Calculated properties

Compound & Symmetry & Case & Method & Remark & Result & measured \\
\hline
orthorhombic GeS & Pnma & Si substituting for S, 6.25% Si & HSE & - & calculated energy separation between the highest filled and lowest empty states 0.662 eV & - \\
CCaFe (101) surface & P4/nmm & 12.6 Å thick & optB86b-vdW & - & density of states N(E) averaged over approximately E$_{F}$ ± 0.2 eV 0.619 states/eV per atom & - \\
Ge$_{5}$Sn$_{2}$ & P1 & V$_\text{Sn}$[0] (site 1 of 4), 28-site supercell & HSE & - & density of states N(E) averaged over approximately E$_{F}$ ± 0.4 eV 0.195 states/eV per atom & - \\
AlAsIn$_{6}$P$_{6}$ & P1 & Si$_\text{P}$ (site 4 of 6), substitution level 1/12 & r2SCAN+rVV10 & - & substitution energy 2.16 eV & - \\
SbTeTi & Immm & - & PET-MAD-S 1.6 (machine-learned potential) & - & V/N 23.5 Å^3/atom & - \\
Hf5TiC6 & P4/mmm & Y substituting for Hf (site 3 of 3), 1 in 20 & r²SCAN & - & a-axis lattice constant 3.266 Å; lattice parameter c 13.81 Å; average distance from the dopant site to its 6 nearest neighbors 2.371 Å; lattice volume change on a per-atom basis 1.048 % & - \\
AuPd$_{2}$Zn & - & (110) film, about 9 Å thick, with copper in place of the outermost gold & HSE & - & calculated E$_{gap}$ 0.00 eV & - \\
Cu$_{11}$Ga$_{3}$ & Pm & Si$_\text{Ga}$ (site 1 of 2), substitution level 1/6 & HSEsol & - & density of states N(E) averaged over approximately E$_{F}$ ± 0.4 eV 0.228 states/eV per atom & - \\
GaPt$_{8}$ (100) surface & I4/mmm & 8.3 Å thick & r²SCAN & - & electron work function 5.21 eV & - \\
Si$_{6}$V$_{2}$W (001) surface & C222 & 6.4 Å thick & HISS & doubtful: it includes the strain energy of another functional's geometry & E$_{surf}$ 2.50 J/m^2 & - \\
GaIn$_{3}$La$_{3}$ & P-1 & - & HSE12s & - & density of states N(E) averaged over approximately E$_{F}$ ± 0.4 eV 0.703 states/eV per atom & - \\
spinel manganese dioxide & - & - & HSE & not the ground state & calculated maximum bandgap in the neighbourhood of the Fermi energy 3.083 eV; calculated energy separation between the highest filled and lowest empty states 3.083 eV; highest spin moment of any atom 2.825 Bohr magnetons & MnO2 (P42/mnm): band gap = 0.26 eV (powder); MnO2 (rutile, P42/mnm): ordered moment = 2.34 μB (for Mn, neutron scattering) \\
La2Pd2SiAs & P-6m2 & (11-20) surface, 10.7 Å film & vdW-DF-cx & - & density of states N(E) averaged over approximately E$_{F}$ ± 0.2 eV 0.653 states/eV per atom & - \\
Cu$_{2}$HoIn & Fm-3m & Mn$_\text{Cu}$, substitution level 1/16 & PET-OMat-S (machine-learned potential) & - & substitution energy 0.95 eV & - \\
Br$_{6}$CdCsY & P312 & - & GGA-PBEsol & - & calculated lowest direct band-gap energy E$_{dir}$ 3.344 eV & - \\
CdI2-type silicon disulfide & P-3m1 & - & HSE06+D3(BJ) & - & calculated maximum bandgap in the neighbourhood of the Fermi energy 2.216 eV; calculated energy separation between the highest filled and lowest empty states 2.216 eV & - \\
AgLa$_{3}$S$_{7}$Sn & P6$_{3}$ & Cl$_\text{S}$ (site 2 of 3), substitution level 1/14 & HSE & - & a-axis lattice constant 10.46 Å; lattice parameter c 6.076 Å; mean nearest-neighbor distance d$_{NN}$ of the dopant site 2.888 Å; lattice volume change on a per-atom basis 0.530 % & - \\
Mo$_{2}$Ta$_{2}$W$_{3}$ & R-3m & - & BLYP & - & calculated E$_{gap}$ 0.00 eV & - \\
Ca$_{2}$SiTe$_{4}$ & Cmmm & - & PET-OMat-S (machine-learned potential) & - & enthalpy of formation -0.80 eV per atom & - \\
I$_{4}$LiY & P2/m & - & HSE06+D3 & - & a-axis lattice constant 7.514 Å; unit-cell edge length b 4.325 Å; lattice parameter c 7.424 Å; ρ$_{calc}$ 4.359 g/cm³; mean nearest-neighbour distance 2.999 Å; conventional-cell β 107.7 ° & - \\
Mg3Cd2Zn3S8 & Pm & In substituting for Mg (site 3 of 3), 1 in 6 & HSE & - & substitution energy 3.19 eV & - \\
MoCo3Ni4 & I4/mmm & - & EAM (force field) & without LO-TO splitting & highest optical phonon frequency at Γ 309 cm-1 & - \\
Al$_{4}$As$_{3}$InP$_{2}$ (010) surface & Cm & 6.0 Å thick & LDA & - & electron affinity (EA) 5.05 eV & - \\
Ca3Pd2Ag & P4/mmm & (110) surface, 5.0 Å film & r²SCAN & - & E$_{surf}$ 0.68 J/m^2 & - \\
GaO$_{3}$V (010) surface & Cmcm & 18.1 Å thick & optB88-vdW & not the ground state & net magnetization 0.40 μ_B/atom & - \\
Co$_{2}$PdY$_{4}$ & C2/m & - & HISS & - & calculated E$_{gap}$ 0.00 eV & - \\
Au$_{4}$SbSr & F-43m & Sb$_\text{Au}$[0], 24 atoms per supercell, pure elements as reference & r²SCAN & - & ΔE$_{f}$ 0.50 eV & - \\
TlMnCl3 & Pnma & (001) surface, 7.2 Å film & HSE & - & ionization energy 6.83 eV & - \\
lanthanum dititanate (110) surface & C2/m & 5.8 Å thick & vdW-DF2 & - & electron affinity (EA) 3.07 eV & - \\
BaBi$_{2}$In$_{3}$ & C2/m & - & PET-OMat-S (machine-learned potential) & - & V/N 34.1 Å^3/atom & - \\
TiPtIn & P-62m & - & GGA-PBEsol & - & enthalpy of formation -0.61 eV per atom & - \\
AsBa$_{2}$Cu$_{4}$Sb$_{3}$ & C222 & - & r²SCAN & - & a-axis lattice constant 6.544 Å; unit-cell edge length b 6.547 Å; lattice parameter c 10.62 Å & - \\